Calculated properties

| crystal | symmetry | case | theory | remark | result | measured |
|---|---|---|---|---|---|---|
| Hg2PbSeTe3Zn | Pmm2 | constrained to the ZnCdHg2SeTe3 lattice | GGA-PBEsol | without LO-TO splitting | highest zone-center phonon 202 cm-1 | - |
| In2Pt | Fm-3m | - | r2SCAN meta-GGA | - | lattice constant a 6.406 Å; density 10.73 g/cm³; mean distance to the nearest neighbour 2.774 Å; shortest distance from Pt to its first shell of neighbours 2.774 Å; longest distance from Pt to its first shell of neighbours 2.774 Å | a = 6.366 Å (cubic), density 10.94 g/cm³ (damiaoite) |
| PbSiSn2 | P3m1 | constrained to the Sn2GeSi lattice | GGA-PBEsol | - | calculated band gap 0.00 eV | - |
| Mo2P3 | P-6m2 | - | PBEsol+DMFT | - | largest lasting moment of a d shell in the paramagnet 0.084 μB; largest instantaneous moment of a d shell 1.728 μB; mass enhancement of the quasiparticles 1.082 | - |
| PdPtSr4 | P-1 | - | GAM | - | volume 40.5 Å³/atom | - |
| AgW5 | Cmmm | - | optB88-vdW | - | volume 16.5 Å³/atom | - |
| Ga3PSb2 | P3m1 | at a pressure of 2 GPa | r2SCAN meta-GGA | - | change in volume -3.037 % | - |
| BrH4ILi2O2 | Pmm2 | [001] axis strained uniaxially by -1% | DFT-LDA | - | lowest optical phonon at the zone centre (negative if imaginary) 48.04 cm⁻¹; mean electronic relative permittivity 3.412; long-wavelength refractive index (mean over directions) 1.847 | - |
| Ba2S6WZn | Fm-3m | - | HSE06 hybrid DFT | - | calculated band gap 0.43 eV | - |
| PtRu | P4/mmm | - | GGA-PBEsol | - | lowest optical phonon at the zone centre (negative if imaginary) 162.4 cm⁻¹ | - |
| Fe5Ga | Cmmm | -1.6% biaxial strain in the (001) plane | r2SCAN meta-GGA | - | magnetic moment 2.18 μB/atom | - |
| ZnSe (zinc selenide) | R3m | (0001)-plane biaxial strain: +1% | GGA-PBEsol | - | volume 22.7 Å³/atom | unstrained ZnSe (F-43m): volume 22.76 Å³/atom (diffraction) |
| Rb2SnTe4Zn2 | C2/m | - | HSE06 hybrid DFT | doubtful | electron effective mass 0.39 m_e | - |
| Fr2SSe2 | Cmc21 | - | r2SCAN+D3(BJ)-ATM+SOC | doubtful: the cell and its end members may not have kept one structure | energy of mixing from Fr2Se3 and Fr2S3 in the Cmc21 structure 29.06 meV/atom | - |
| Cs2Ni3Se4 | Fmmm | - | GGA-PBEsol | - | calculated band gap 0.53 eV | - |
| Ag2HgS2Se2Sn | Fmm2 | (001)-plane biaxial strain: -2.4% | r2SCAN meta-GGA | - | longest distance from Hg to its first shell of neighbours 2.658 Å; strain normal to the (001) plane 3.432 % | - |
| wakefieldite (yttrium orthovanadate) | - | at a pressure of 1.5 GPa | HSE06 hybrid DFT | - | calculated band gap 4.46 eV | YVO4 (I41/amd) at ambient pressure: band gap 3.7 eV (phosphor host, Eu activated) |
| PtNiSi2 | Pmc21 | - | r2SCAN-L | - | volume 13.7 Å³/atom | - |
| CdScZnZr | I4/mmm | - | PET-MAD-S 1.6 (machine-learned potential) | - | lowest optical phonon at the zone centre (negative if imaginary) 83.99 cm⁻¹ | - |
| AgAsCu2Se4 | I-42m | - | PET-MAD-S 1.6 (machine-learned potential) | without LO-TO splitting | highest zone-center phonon 229 cm-1 | - |
| Li4S5SeSi2 | P1 | - | HSE06 hybrid DFT | - | density 2.227 g/cm³; mean distance to the nearest neighbour 2.214 Å; lattice constant a 6.359 Å; lattice constant b 6.567 Å; lattice constant c 6.796 Å; mean distance from Se to its 4 nearest neighbours 2.503 Å | - |
| Ag2Au2SbSn | P4mm | - | r2SCAN meta-GGA | - | lattice constant a 4.189 Å; lattice constant c 7.022 Å; density 11.46 g/cm³; mean distance to the nearest neighbour 2.808 Å | - |
| Ba2KO6Re | Fm-3m | - | MACE-MPA-0+D3(BJ) (machine-learned potential) | - | volume 16.2 Å³/atom | - |
| Sr4CdHgAs4 | Cm | +1% biaxial strain in the (001) plane | DD-RSH-CAM+SOC | - | calculated band gap 0.86 eV | - |
| Be4OSe3 | Amm2 | - | GGA-PBEsol | - | formation energy -1.00 eV/atom | - |
| Ge2Ni6Si | P-6 | - | r2SCAN meta-GGA | - | resistivity at 300 K 15.4 μΩ cm | - |
| ringwoodite (magnesium orthosilicate) | - | (110)-plane biaxial strain: +2% | HSE06 hybrid DFT | - | calculated smallest direct gap 6.571 eV | unstrained Mg2SiO4 (forsterite, olivine, Pnma): band gap 8.8 eV (approximate) |
| rock-salt gallium nitride | Fm-3m | (110)-plane biaxial strain: +1.5% | HSE06 hybrid DFT | - | calculated band gap 1.63 eV | unstrained GaN (wurtzite, P63mc): band gap 3.44 eV (300 K) |
| N6NbTi2V3 | R3 | - | r2SCAN meta-GGA | - | volume 9.4 Å³/atom | - |
| Ca2AuPd | P4/mmm | - | GGA-PBEsol | - | volume 21.9 Å³/atom | - |
| wurtzite aluminum arsenide | P63mc | - | GGA-PBEsol | - | elastic constant C44 31.00 GPa; highest zone-centre vibration of the computed cell 356.8 cm⁻¹; Poisson's ratio (Hill average) 0.276; longitudinal speed of sound in a polycrystal 5.769 km/s; transverse speed of sound in a polycrystal 3.207 km/s; elastic Debye temperature 374.3 K | AlAs (F-43m): longitudinal speed of sound 5.7 km/s (approximate, derived from GaAs/AlAs superlattice line frequencies with elastic model, along growth axis, Raman folded acoustic phonons); AlAs (sphalerite, F-43m): Debye temperature 417 K; AlAs (zincblende, F-43m): Poisson's ratio 0.26 |
| BaCoO6Si | P312 | - | r2SCAN meta-GGA | not the ground state; without LO-TO splitting | highest zone-center phonon 726 cm-1 | - |